[LDA] AlB2N3 (space group R32, #155): calculated direct gap E_g,dir = 1.255 eV
[GLLB-SC] monoclinic GaAlO3: calculated direct gap E_g,dir = 5.605 eV; vs experimental value: GaAlO3 (alloy, R-3c): band gap = 6.45 eV (film, XPS energy-loss onset)
[HSE03] MgCd4O5 (space group Cm, #8): calculated direct gap E_g,dir = 1.289 eV
[PBEsol] ZnTa2O6 (space group C2/m, #12), at 15 GPa: calculated direct gap E_g,dir = 3.437 eV; vs experimental value: ZnTa2O6 (Pbcn) at ambient pressure: band gap = 4.36 eV
[HSE06@PBE] GeSnBr4 (space group P4/nmm, #129): calculated direct gap E_g,dir = 1.961 eV
[LDA] Sn2OH2 (space group C2/m), +1.5% biaxial strain in the (010) plane: calculated direct gap E_g,dir = 0.189 eV
[optB88-vdW] In2SeS (space group R3m, #160): calculated direct gap E_g,dir = 0.317 eV
[TPSS] GeBiSb3Te7 (space group P3m1): calculated direct gap E_g,dir = 0.233 eV